DFT results

[CAM-B3LYP] lime (CaO), under 4 GPa pressure: theoretical Eg = 8.5 eV; vs experiment: CaO (Fm-3m) at ambient pressure: optical gap = 6.9 eV (at an unstated temperature)
[HSE] Bi4O4TeS (space group Cmmm): theoretical Eg = 0.9 eV
[HSE] Sc3Hf2AlRh6 (space group Immm), -3.6% biaxial strain in the (010) plane: theoretical Eg = 0.0 eV
[DD-RSH-CAM] PtKRbF6 (space group P312): theoretical Eg = 10.4 eV